Computed values

| Crystal | Symmetry | Case | experiment | Theory | Remark | Result |
|---|---|---|---|---|---|---|
| PbHgS₂ | R3m | under 6 GPa pressure | - | HSE06@PBE | - | computed band gap 0.75 eV |
| GaAl₂As₃ | P3m1 | keeping the GaAl₂P₃ lattice | - | DFT (PBE) | - | static dielectric constant 11.5 |
| tetragonal PbTiO3 | P4mm | - | - | GW (G0W0 from PBE) | - | computed band gap 3.82 eV |
| GaS | Fm3̄m | - | - | DFT (LDA) | doubtful: it includes the strain energy of another functional's geometry | energy relative to the R-3m structure 179.5 meV/atom |
| In₂S | Pn3̄m | - | - | DFT (PBE) | - | volume 47.4 Å³ per atom |
| TiSnGe₂O₈ | Cmmm | - | - | SevenNet-0 (machine-learned potential) | - | volume 10.7 Å³ per atom |
| La₂Au₄CdGe | R3̄m | - | - | DFT (PBEsol) | - | volume 22.1 Å³ per atom |
| MnZn₄Se₅ | R3m | - | - | DFT (PBE) | - | largest spin moment on one atom 4.155 μB; hole mass (harmonic mean over directions) 0.328 m_e |
| Cd4SSe2Te | Pmm2 | - | - | DFT (PBEsol) | - | hole mass (harmonic mean over directions) 0.140 m_e |
| HfZr₄N₅ | I4/m | - | - | PET-OMat-S (machine-learned potential) | - | volume 12.0 Å³ per atom |
| Sr₂CrSnO₆ | Fm3̄m | - | - | DFT (PBEsol) | - | density of states within about 0.2 eV of the Fermi level 0.431 states/eV per atom; spin polarisation near the Fermi level 100 %; largest spin moment on one atom 1.898 μB |
| Ni₄AgCuSn₂ | P4/mmm | - | - | SevenNet-l3i5 (machine-learned potential) | doubtful: it relaxed to a cell whose proportions differ from the given one's by over 8% | elastic constant C44 55.82 GPa; Poisson's ratio (Hill average) 0.385; longitudinal speed of sound in a polycrystal 4.427 km/s; transverse speed of sound in a polycrystal 1.914 km/s; elastic Debye temperature 266.3 K |
| Hf5ZrN6 | P-6m2 | -1% biaxial strain in the (0001) plane | - | DFT (r2SCAN) | - | strain normal to the (0001) plane 0.427 % |
| MnZn₂S₃ | I4̄m2 | - | - | DFT (PBE) | - | mean electron effective mass 0.56 electron masses |
| rutile TiO2 | P42/mnm | - | formation enthalpy -944.6 kJ/mol, or -3.2633 eV/atom (rutile, 298.15 K) | DFT (r2SCAN) | doubtful: it includes the strain energy of another functional's geometry | formation energy -3.31 eV per atom |
| CoNiGeSi | P21/m | -1.5% biaxial strain in the (001) plane | - | DFT (PBEsol) | doubtful: the average over energy may be far from the value at the Fermi level itself, and can even change the other way | density of states within about 0.2 eV of the Fermi level 0.378 states/eV per atom |
| ZrTi2PtSi4 | Pm | +3% uniaxial strain along [010], other dimensions held | - | DFT (PBE) | - | mean distance to the nearest neighbour 2.612 Å; shortest distance from Zr to its first shell of neighbours 2.702 Å; longest distance from Zr to its first shell of neighbours 2.743 Å |
| NaInPI | R3m | - | - | PET-OMat-S (machine-learned potential) | without LO-TO splitting | highest zone-center phonon frequency 262 cm⁻¹ |
| GeSi₇ | Pm | uniaxial [001] strain of -1.2% | - | PET-MAD-S 1.6 (machine-learned potential) | - | energy relative to the unstrained cell 1.300 meV/atom; uniaxial stress, positive in tension -1.716 GPa |
| SrCaCd₄Sb₄ | P3̄m1 | biaxially strained by +1% in the (0001) plane | - | MACE-MPA-0 (machine-learned potential) | - | energy relative to the unstrained cell 1.462 meV/atom; mean in-plane stress, positive in tension 0.761 GPa |
| SnS | Pnma | uniaxial [001] strain of -2% | SnS (Pnma): a = 11.19, b = 3.98, c = 4.33 Å (295 K, synchrotron powder XRD, on the paper's own axes); unstrained SnS (orthorhombic, Pnma): density 5.22 g/cm³ (298 K) | DFT (PBEsol) | - | lattice constant a 11.17 Å; lattice constant b 4.018 Å; lattice constant c 4.142 Å; density 5.388 g/cm³; mean distance to the nearest neighbour 2.621 Å; shortest distance from Sn to its first shell of neighbours 2.621 Å |
| cubic SrRuO₃ | - | - | SrRuO3 (perovskite): saturation moment per atom 0.32 μB (approximate, ground state) | DFT (LDA) | - | net magnetic moment 0.23 μB per atom |
| ZrTiGe2 | Pmmn | - | - | DFT (r2SCAN) | doubtful: it includes the strain energy of another functional's geometry | formation energy -0.56 eV per atom |
| MgZn₂O₃ | P3̄m1 | - | MgZn2O3 (alloy, P63mc): band gap 3.99 eV (film, optical transmission) | HSE06@PBE | - | computed band gap 3.76 eV |